HfMn2Al5 [I4/mmm] was studied in PBEsol, where its average volume per atom equals 14.7 Å³/atom.
CuCsBr2 [P4/nmm] was studied in HSE06, where its average volume per atom equals 32.8 Å³/atom.
SnTi4S10 [C2/m] ((001)-plane biaxial strain: +3.6%) was studied in rev-vdW-DF2, where its average volume per atom equals 20.9 Å³/atom.
Fe2Co3 [P3m1] was studied in PBEsol, where its average volume per atom equals 10.7 Å³/atom.
Within PBEsol, ordered Mg0.2Zn0.8Se0.8Te0.2 [R3m] is found to have an average volume per atom of 24.2 Å³/atom.
Kr (krypton) [P63/mmc] (under uniaxial strain of +1% in the [1-100] direction) was studied in r2SCAN+D3(BJ), where its average volume per atom equals 46.6 Å³/atom.
ordered In1.5Ga2.5C3 [Pm] was studied in PBEsol, where its average volume per atom equals 14.3 Å³/atom.
Ni4Mo5 [I4/mmm] (under uniaxial strain of -2% in the [110] direction) was studied in PET-OMat-S (machine-learned potential), where its average volume per atom equals 13.4 Å³/atom.
W3NbSe7Te [P3m1] was studied in rVV10, where its average volume per atom equals 22.3 Å³/atom.
C4H4GaI3N2 [P-1] was studied in r2SCAN+D3(BJ), where its average volume per atom equals 19.5 Å³/atom. In experiments on it, the volume is 19.56 Å³/atom (123 K, diffraction).
Within PBEsol, Sr2W2N5 [C2/m] is found to have an average volume per atom of 15.4 Å³/atom.
Within PET-MAD-S 1.6 (machine-learned potential), Sn2Li2La3 [Immm] ((001)-plane biaxial strain: +1.2%) is found to have an average volume per atom of 29.4 Å³/atom.